1. CuBiI4 in Imma: HSE06+D3 calculated direct gap Eg^dir 1.94 eV, volumetric mass density 6.12 g cm⁻³, energy above the convex hull of competing phases 57 meV/atom
2. NaSi2B12O5 in C2/m: r2SCAN+rVV10 volumetric mass density 2.70 g cm⁻³, atomisation energy per atom 6.30 eV/atom
3. NaB2F7 in P2_1, spin-restricted: PBE mean atomic volume 14.5 Å^3/atom
4. Li2ZnB2O5 in Cmc2_1: r2SCAN mean atomic volume 9.4 Å^3/atom
5. SiO2 in I4/mcm: r2SCAN volumetric mass density 2.58 g cm⁻³, energy above the convex hull of competing phases 445 meV/atom, atomisation energy per atom 6.03 eV/atom; vs experiment: SiO2 (phase not stated): cohesive energy = 1864.9 kJ/mol (standard enthalpy of atomization); SiO2 (α): density = 2.6 g/cm³
6. TlOsO3 in R-3: vdW-DF-cx volumetric mass density 9.00 g cm⁻³, energy above the convex hull of competing phases 46 meV/atom
7. Tl2SnTeO6 in P-31c: r2SCAN mean atomic volume 18.4 Å^3/atom
8. PdCs2Se4 in C2/m: r2SCAN+rVV10 calculated direct gap Eg^dir 1.09 eV
9. perovskite-type Rh3LaB, (100)-oriented surface: r2SCAN E_surf 1.92 J/m²
10. Cu3LuSe3 in R-3: HSE06 calculated direct gap Eg^dir 1.98 eV
11. InNi2Th2 in P4/mbm: r2SCAN ΔEf -0.53 eV/atom
12. β-MoAg2O4: HSE06 calculated direct gap Eg^dir 3.59 eV; vs experiment: optical gap = 3.38 eV (the highest of five samples, the lowest being 3.30 eV, at an unstated temperature, by diffuse reflectance, on a powder)
13. ZnFe7 in Im-3m: r2SCAN max. atomic moment 2.73 Bohr magnetons, saturation magnetic polarisation Js 2.20 T, absolute spin polarisation at the Fermi level 34 %, energy change from FM to the most stable non-FM ordering 149 meV per magnetic atom
14. Fe2MnCr2B2 in Amm2: r2SCAN total magnetic moment per atom 1.07 μ_B/atom
15. LiLaOSe in P4/nmm: r2SCANh total magnetic moment per atom 0.00 μ_B/atom
16. V3MnO4 in I4/mmm: r2SCAN+U mean atomic volume 10.2 Å^3/atom
17. Ti2FeCsTe2 in P4/mmm: r2SCAN mean atomic volume 29.2 Å^3/atom
18. BeHf5Ge3 in P6_3/mcm: r2SCAN volumetric mass density 11.77 g cm⁻³, atomisation energy per atom 5.88 eV/atom, total density of states (TDOS) at EF 0.591 per eV per atom
19. MoNbSr2O6 in P2_1/c: HSE06 max. atomic moment 1.52 Bohr magnetons, saturation magnetic polarisation Js 0.00 T, energy change from FM to the most stable non-FM ordering -91 meV per magnetic atom
20. Rb2FeAuF6 in I4/m: HSE06 band gap narrowing due to parallel spin alignment (HSE06) 0.14 eV, Eg (HSE06, FM) 3.03 eV
21. CaSiF6 in R-3m: HSE06 mean atomic volume 11.0 Å^3/atom
22. NiMnSe2O6 in P2_1/c, transition: Néel: r2SCAN+U fit to orders, Monte Carlo T_N from exchange constants fitted to spin-configuration energies 51 K
23. Be3Ni2Nb in Pmn2_1: r2SCAN volumetric mass density 6.40 g cm⁻³, atomisation energy per atom 4.83 eV/atom, total density of states (TDOS) at EF 0.457 per eV per atom
24. GeBr3 in C2/m: HSE06+D3 mean atomic volume 34.2 Å^3/atom